Q: What does PBE+U give for hexagonal K2Na2V2O7 in #194?
A: The theoretical gap between filled and empty bands at the mesh's k-points, which can be wider than the band gap (0 if under 0.1 eV) is 3.04 eV.

Task: estimate the DFT-PBEsol result for orthorhombic ZrNbTa2Si4 in #47.
Answer: density 8.588 g/cm³, mean distance to the nearest neighbour 2.602 Å, lattice constant a 3.609 Å, lattice constant b 4.664 Å, lattice constant c 7.563 Å and mean distance from the Ta site to its first shell of neighbours 2.797 Å

Task: estimate the EAM (force field) result for NiAl in C2/m (+2% biaxial strain in the (010) plane, other dimensions held).
Answer: energy relative to the unstrained cell 11.57 meV/atom and mean in-plane stress, positive in tension 7.272 GPa

Q: What does DFT-PBE give for trigonal ordered Sc0.5Ga0.5N in #156?
A: The bulk modulus is 145 GPa.

Q: What does DFT-PBEsol give for LiScS2 in P-6m2?
A: The energy of formation is -1.64 eV per atom.

Q: What does r2SCAN+D3(BJ) give for orthorhombic ordered SnS1.5Se0.5 in #26 (remark: doubtful)?
A: The hole mass (harmonic mean over directions) is 0.804 m_e.

Task: estimate the DFT-r2SCAN result for orthorhombic ordered Ti0.5Hf0.5Si2 in #22 (on the lattice of TiVSi4).
Answer: theoretical band gap 0.00 eV

Q: What does DFT-PBEsol give for tetragonal Ba2CaWO6 in #87?
A: The volume is 14.7 Å³ per atom.
In experiments on Ba2CaWO6 (I4/m), the volume is 14.81 Å³/atom (diffraction).

Task: estimate the PET-MAD-S 1.6 (machine-learned potential) result for rhombohedral SrSnS3 in #160.
Answer: energy of formation -0.91 eV per atom

Task: estimate the HSEsol result for tetragonal KBiHf2O6 in #121.
Answer: theoretical band gap 3.46 eV

Q: What does SevenNet-0 (machine-learned potential) give for trigonal Ga2AlN3 in #156?
A: The volume is 11.4 Å³ per atom.

Task: estimate the DFT (LDA) result for monoclinic W2Sn2SSe7 in #6.
Answer: density of states within about 0.4 eV of the Fermi level 0.261 states/eV per atom

Q: What does DFT (LDA) give for ZnGa2Se4 in I-4 (on the lattice of CdGa2Se4)?
A: The theoretical smallest direct gap is 1.218 eV.
As measured, unstrained ZnGa2Se4 (defect chalcopyrite, I-4) has a band gap of 2.2 eV (298 K, approximate).

Q: What does DFT-PBEsol give for monoclinic ordered Sc0.6In0.4N in #12 (+1% uniaxial strain along [001])?
A: The lattice constant a is 10.66 Å, the lattice constant b is 3.215 Å, the lattice constant c is 7.912 Å, the density is 6.099 g/cm³, the mean distance to the nearest neighbour is 2.239 Å and the shortest distance from Sc to its first shell of neighbours is 2.206 Å.

Q: What does PET-OMAD-S (machine-learned potential) give for CdHgZn2Te4 in R3m (+0.75% biaxial strain in the (0001) plane)?
A: The energy relative to the unstrained cell is 0.867 meV/atom and the mean in-plane stress, positive in tension is 0.571 GPa.

Task: estimate the DFT-PBEsol result for TaWO5 in Amm2 (+1.5% biaxial strain in the (100) plane).
Answer: longest distance from O to its first shell of neighbours 2.155 Å and strain normal to the (100) plane -0.163 %

Q: What does HSE06@PBE give for GaAl2PAs2 in P3m1 (at 3 GPa)?
A: The theoretical band gap is 1.90 eV.

Q: What does CHGNet 0.3.0 (machine-learned potential) give for orthorhombic ZrSi2O6 in #21 (+3% shear strain between [001] and [100])?
A: The energy relative to the unstrained cell is 0.963 meV/atom and the shear stress is 0.621 GPa.

Task: estimate the DFT-r2SCAN result for ZnSnN2 in R3m (remark: without LO-TO splitting).
Answer: top optical phonon 642 cm⁻¹

Q: What does DFT-PBEsol give for rhombohedral Pt4Bi7Sb in #146?
A: The energy of formation is -0.27 eV per atom.

Task: estimate the DFT-PBE result for rhombohedral Bi2RuFeO6 in #146 (-2.4% biaxial strain in the (0001) plane) (remark: not the ground state).
Answer: strain normal to the (0001) plane 3.781 %

Q: What does MACE-MPA-0 (machine-learned potential) give for rhombohedral Mg2TiSiO6 in #146?
A: The volume is 9.8 Å³ per atom.

Task: estimate the PET-OMAD-S (machine-learned potential) result for tetragonal PtH4 in #109 (+2% biaxial strain in the (001) plane, other dimensions held) (remark: without LO-TO splitting).
Answer: top optical phonon 2257 cm⁻¹

Q: What does vdW-DF-C09 give for hexagonal WVO4 in #187?
A: The density of states within about 0.2 eV of the Fermi level is 0.354 states/eV per atom, the spin polarisation near the Fermi level is -51.38 % and the largest spin moment on one atom is 0.432 μB.